First-principles data

crystal, space group, case, functional, remark, result, observed
TiAgF6, "P-1, #2", ε_biax = +1% in the (001) plane, HISS, -, total magnetic moment per atom 0.12 μB per atom, -
W2RuNi, P4/mmm, -, DFT (LDA), -, volume 13.5 Å³ per atom, -
HfNbO4, "I4_1md, #109", -, DFT-r2SCAN, -, volume 12.2 Å³ per atom, -
BaLa2HfO6, "R3, #146", -, DFT-r2SCAN, -, hole effective mass (harmonic mean over directions) 1.696 m_0; GH 38.65 GPa; E_VRH 103.4 GPa; elastic modulus C11 207.9 GPa; elastic modulus C12 121.8 GPa, -
TaNbGe, "Fmmm, #69", +2% axial strain in the [001] direction, OFR2, -, volume 16.8 Å³ per atom, -
W4SiGe7, Imm2, -, DFT-r2SCAN, -, density ρ 11.85 g/cm3; avg. NN distance rNN 2.646 angstrom; a-axis length 4.682 angstrom; b 9.366 angstrom; lattice parameter c 8.130 angstrom; avg. distance from Si to its 10 NNs 2.691 angstrom, -
AgNCO, "Cmcm, #63", "under biaxial strain of +2% in the (100) plane, other dimensions fixed", rVV10, -, total energy per atom referenced to zero strain 2.636 meV/atom; mean in-plane stress σ∥ (positive = tensile) 1.236 GPa, -
cubic magnesium dioxide, -, -, DFT-r2SCAN, -, εs 6.3, -
Y2In, "P6_3/mmc, #194", -1.2% axial strain in the [1-100] direction, DFT-PBEsol, -, volume 27.2 Å³ per atom, unstrained Y2In (P63/mmc): volume = 28.26 Å³/atom (diffraction)
Ti2Ni, "I4/mmm, #139", "under biaxial strain of +2.4% in the (001) plane, other dimensions fixed", DFT-r2SCAN, -, avg. NN distance rNN 2.647 angstrom; distance from titanium to the closest atom in its first coordination shell 2.647 angstrom; d_max from Ti to its first coordination shell 3.320 angstrom, -
hexagonal Sb2Te, P-3m1, +0.75% biaxial strain in the (10-10) plane, rVV10, -, computed band gap Eg 0.00 eV, -
Ir4P4Te3S, "R3, #146", -, DFT-r2SCAN, without LO-TO splitting, top zone-centre optical mode 403 cm-1, -
InGa2BSb3P, "Cm, #8", in the InGa2BAs3P lattice, DFT-r2SCAN, -, avg. NN distance rNN 2.241 angstrom; mean first-shell distance at the Sb site 2.432 angstrom, -
YInSe2, "R-3m, #166", -, WC, -, volume 27.1 Å³ per atom, -
CsLi2Bi, "Pmmn, #59", -, DFT-PBEsol, -, compression modulus 15 GPa, -
Mn3Al, "Fm-3m, #225", -, DFT-PBEsol, not the ground state, frequency of the lowest Γ-point optical mode (negative values denote imaginary frequencies) 190.0 cm-1, -
AlGa3N4, "P-43m, #215", -, DFT-HSE06, -, computed band gap Eg 3.64 eV, "Al0.25Ga0.75N (alloy, amorphous): optical gap = 4.1 eV (film, from transmission cutoff near 300 nm, UV-visible transmission)"
Ti3LiAl2, "Cmmm, #65", -, DFT-r2SCAN, -, mean density of states in a window of roughly ±0.2 eV centred on EF 0.934 states/eV per atom; Drude plasma energy ħω_p averaged over directions 3.482 eV; (ρλ)_avg over directions 12.28 10⁻¹⁶ Ω m², -
SrCaZr2N4, "P4mm, #99", -, DFT-HSE06, -, computed min. direct gap 2.440 eV, -
In4Ga2P5As, "P3m1, #156", -, PET-OMat-S (machine-learned potential), -, elastic modulus C44 29.69 GPa; ν_VRH 0.267; HV (empirical estimate) 4.975 GPa; isotropic aggregate VP 4.761 km/s; S-wave velocity of the polycrystalline material 2.686 km/s; Debye temperature from elastic constants 303.8 K, -
Li3LaSb2, "P-3m1, #164", -, SevenNet-l3i5 (machine-learned potential), -, volume 23.2 Å³ per atom, -
IrPb, P63/mmc, -, HSE12s, -, volume 20.5 Å³ per atom, volume = 19.21 Å³/atom (diffraction)
Cs3InP2, "Ibam, #72", -, MACE-MPA-0 (machine-learned potential), -, frequency of the lowest Γ-point optical mode (negative values denote imaginary frequencies) 29.29 cm-1, -
Pd7Cu, "Fm-3m, #225", -, PET-OMat-S (machine-learned potential), -, compression modulus 150 GPa, -